{"compound": "rhombohedral Ti3Mo3Al2", "space_group": "R32, no. 155", "method": "EAM (force field)", "bulk modulus [GPa]": 145}
{"compound": "tetragonal AgAu2", "space_group": "I4/mcm, no. 140", "method": "PW91", "electronic density of states near the Fermi level (within about 0.2 eV) [states/eV per atom]": 0.298}
{"compound": "hexagonal LaBr3", "space_group": "P63/m", "method": "DFT-PBE", "arithmetic mean of the Voigt and Reuss shear moduli [GPa]": 13.07, "Hill-averaged Young's modulus [GPa]": 33.57, "elastic stiffness c11 [GPa]": 35.18, "elastic stiffness c12 [GPa]": 12.69, "elastic stiffness c13 [GPa]": 25.91}
{"compound": "WRuN", "space_group": "R3m", "method": "SevenNet-l3i5 (machine-learned potential)", "remark": "without LO-TO splitting", "top zone-centre optical mode [cm⁻¹]": 701}
{"compound": "rutile tin dioxide", "method": "DFT (LDA)", "hole conductivity effective mass (directional harmonic mean) [m0]": 1.389}
{"compound": "otavite (CdCO3)", "space_group": "R-3c", "method": "DFT-PBEsol", "Debye temperature from elastic constants [K]": 388.7}
{"compound": "Al", "space_group": "Fm-3m", "system": "+1% uniaxial strain along [110]", "method": "MEAM (force field)", "volume per atom [A^3/atom]": 16.6, "experimental value": "unstrained Al (Fm-3m): volume = 16.41 Å³/atom (diffraction)"}
{"compound": "cubic YRh2", "space_group": "Fd-3m, no. 227", "method": "DFT-r2SCAN", "bulk resistivity at room temperature [uOhm cm]": 25.0}